DFT results

When ScIn₂GaO₆ [R3, No. 146] is calculated with DFT-PBEsol, the computed band gap is 2.4 eV.
When SnGe₂O₆ [C2, No. 5] is calculated with DFT-PBE, the computed band gap is 2.7 eV.
We ran rev-vdW-DF2 on SiSbAsO₇ [P6₃, No. 173] (pressurized to 10 GPa) and found that its computed band gap is 2.4 eV.
When Cs₂NaInF₆ [Fm-3m, No. 225] is calculated with rSCAN, the computed band gap is 6.1 eV.
We ran HSE06@PBE on a sheet of CdZnCl4 (+2.4% biaxial strain in its plane) and found that its computed band gap is 5.2 eV.
We ran GW (G0W0@PBEsol) on 4H-SiC [P63mc] (+2% biaxial strain in the (11-20) plane) and found that its computed band gap is 2.8 eV. Experimentally, unstrained SiC (4H, P63mc) has a band gap of 3.26 eV (300 K).
We ran DFT-HSE06 on Ge₂Sb₂STe₄ [Cm, No. 8] and found that its computed band gap is 0.4 eV.
When MnFe₅Ni₆ [P4/mmm, No. 123] (-3% biaxial strain parallel to (001)) is calculated with DFT-PBEsol, the computed band gap is 0.0 eV.
When Ge2BiGaTe5 [P3m1] (-4.5% biaxial strain in the (0001) plane, other dimensions held) is calculated with DFT-HSE06, the computed band gap is 0.0 eV.
We ran GFN1-xTB (tight binding) on Si₅CGe₄ [Imm2, No. 44] (+0.5% biaxial strain parallel to (001)) and found that its computed band gap is 0.0 eV.
When AlIn₂GaN₄ [Cm, No. 8] is calculated with GW (G0W0@PBE), the computed band gap is 1.4 eV.
We ran LAK on As2PI [R-3m] (at 4.5 GPa) and found that its computed band gap is 0.0 eV.
When Ge₂ZrSnO₆ [R3m, No. 160] (+2% biaxial strain parallel to (10-10)) is calculated with B3LYP, the computed band gap is 3.9 eV.
We ran DFT-HSE06 on VHI [P6₃/mmc, No. 194] and found that its computed band gap is 0.0 eV.
When In₃Al₃N₅P [P3m1, No. 156] is calculated with DFT-PBE, the computed band gap is 0.0 eV.
When GeSiO4 [C2] (+1.6% biaxial strain in the (001) plane) is calculated with GLLB-SC, the computed band gap is 7.6 eV.
When Cs₂PbSe₃ [C2/m, No. 12] is calculated with AM05, the computed band gap is 1.1 eV.
We ran HSE06@PBE on a nanosheet of ordered GeS₀.₅Se₀.₅ (under an in-plane biaxial strain of -1%) (remark: doubtful: the step to a band edge, which was taken from another method's bands, may not hold here) and found that its computed band gap is 1.2 eV.
We ran optB88-vdW on 2H-MoTe₂ (ε_biax = +1.5% in the (0001) plane, all other strains zero) and found that its computed band gap is 0.6 eV. Measurements on unstrained MoTe2 (P63/mmc) find a band gap of 1.0 eV (indirect, bulk).
We ran PBE+D3 on AuAgO8Br2 [R3m] and found that its computed band gap is 0.0 eV.
When AgCu₃O₂ [R-3m, No. 166] (pressurized to 4 GPa) is calculated with B3LYP, the computed band gap is 2.3 eV.
We ran DFT-HSE06 on y-Y₂Si₂O₇ and found that its computed band gap is 7.1 eV.
When sulvanite Cu3NbSe4 [P-43m] is calculated with DFT-HSE06, the computed band gap is 2.3 eV. In experiments on it, the band gap is 2.13 eV (optical).
When Ni3Cu3Sn2 [Pmm2] (-1.2% biaxial strain in the (001) plane) is calculated with DFT-PBE, the computed band gap is 0.0 eV.